Crystal  Symmetry  System  Theory  Remark  Result  measured
barium calcium tungsten oxide  I4/m  -  LDA  doubtful: it includes the strain energy of another functional's geometry  formation energy per atom -3.2 eV/atom  -
Al2Ga3AsSb4  Cm  (001)-plane biaxial strain: -2%  PBEsol  -  unit-cell parameter a 13.88 Å; lattice parameter b 4.198 Å; length of lattice vector c 10.49 Å; mass density 5.088 g/cm^3; mean nearest-neighbor separation 2.555 Å; distance from arsenic to the closest atom in its first coordination shell 2.443 Å  -
CoBa2Si2O7  P-42_1m  spins antiparallel between neighbouring (100) planes  r2SCAN  -  largest single-site spin moment (m_max) 2.652 μB  -
Si7C4Ge3  R3m  at a pressure of 1 GPa  SCAN  -  electronic density of states near the Fermi level (within about 0.4 eV) 0.236 states/eV per atom  -
SnGe2SiO8  Pmmm  -  PBE  -  B0 205 GPa  -
ZnMgO2  Pmc2_1  uniaxially strained by -1% along [100]  PET-OMat-S+D3(BJ) (machine-learned potential)  -  elastic strain energy 0.486 meV per atom; uniaxial stress (+ tensile, − compressive) -1.315 GPa  -
spinel zinc indate  Fd-3m  -  PBEsol  -  theoretical minimum direct band gap 1.083 eV  -
tetragonal PbTiO3  P4mm  -  rev-vdW-DF2  doubtful  effective mass of electrons 0.82 mₑ  -
CaCu5-type Cu5Sr  -  (0001)-plane biaxial strain: -3%  PBEsol  -  lowest optical phonon frequency at Γ (imaginary shown as negative) 81.58 cm^-1  -
TaScBa2O6  Pmm2  -  HSE06  -  theoretical band-gap energy 2.5 eV  TaScBa2O6 (Fm-3m): band gap = 4.66 eV (powder, diffuse reflectance)
HfGeTi2O8  Pmm2  (001)-plane biaxial strain: -3%  r²SCAN+rVV10  doubtful  effective mass of electrons 3.69 mₑ  -
ZrHfC2  R-3m  -  PBE  -  mean atomic volume 13 Å3/atom  -
rubidium tin tribromide  Pm-3m  at a pressure of 2 GPa  WC  -  theoretical band-gap energy 0.0 eV  -
AlB5Sb6  P-62m  -  PBEsol+D3(BJ)  doubtful: it includes the strain energy of another functional's geometry  formation energy per atom 0.9 eV/atom  -
HfGe2  Cmcm  -  PET-OMAD-S (machine-learned potential)  -  mean atomic volume 17 Å3/atom  volume = 18.03 Å³/atom (diffraction)
RuPt3Ti4Si8  Pm  -  PBE  -  mean atomic volume 16 Å3/atom  -
6H-SiC  P63mc  -  non-SCC DFTB (tight binding)  -  ΔE relative to R3m -1.79 meV per atom  -
Ti2HfSr3O9  P4/mmm  (110)-plane biaxial strain: -0.8%  PBEsol  -  theoretical minimum direct band gap 2.052 eV  -
tr3-calcium disilicide  -  -  PBEsol  -  lowest optical phonon frequency at Γ (imaginary shown as negative) 170.1 cm^-1  -
hcp platinum  -  -  MACE-MPA-0 (machine-learned potential)  -  lowest optical phonon frequency at Γ (imaginary shown as negative) -27.10 cm^-1  -
alpha-germanium(II) telluride  R3m  +2% biaxial strain in (0001), no Poisson relaxation  PBEsol  -  lowest optical phonon frequency at Γ (imaginary shown as negative) 58.18 cm^-1  -
Ti  Fm-3m  -  PBEsol  -  mean atomic volume 17 Å3/atom  Ti (P63/mmc): volume = 17.66 Å³/atom (diffraction)
AuPt3  Pm-3m  constrained to the Fe3Au lattice  PBEsol  -  mean nearest-neighbor separation 2.621 Å; average nearest-neighbor distance at the 12-coordinate Pt site 2.621 Å  -
CoRuMn2  Pmmm  -  r2SCAN  -  electronic density of states near the Fermi level (within about 0.2 eV) 0.948 states/eV per atom; ⟨vF⟩ 3.277 10⁵ m/s; DOS spin polarization near EF 36.23 %; largest single-site spin moment (m_max) 2.865 μB  -
Sb2RuFeO6  R3  -  revTPSS  -  electronic density of states near the Fermi level (within about 0.2 eV) 0.607 states/eV per atom; DOS spin polarization near EF 48.75 %; largest single-site spin moment (m_max) 3.775 μB  -
VHf3Si8  C222  -  r2SCAN  -  mean atomic volume 15 Å3/atom  -
InGaAl8As10  Cm  -2% biaxial strain in the (100) plane  PBE  -  mean atomic volume 23 Å3/atom  -
Ti2CaSrO6  I-42m  -  TPSS  -  mean atomic volume 12 Å3/atom  -
Pb2LaVO6  Pmm2  -  PBE  -  formation energy per atom -2.0 eV/atom  -
CdCs3Cl5  I4/mcm  -  r2SCAN  -  effective mass of electrons 0.54 mₑ  -
α-trilithium nitride  -  (0001)-plane biaxial strain: +0.5%  GW (G₀W₀@PBEsol)  -  theoretical minimum direct band gap 2.057 eV  -
MoSSe  -  2D sheet, -2% in-plane biaxial strain  Stillinger-Weber (force field)  without LO-TO splitting  maximum zone-center phonon frequency (no LO-TO splitting) 480 cm^-1  -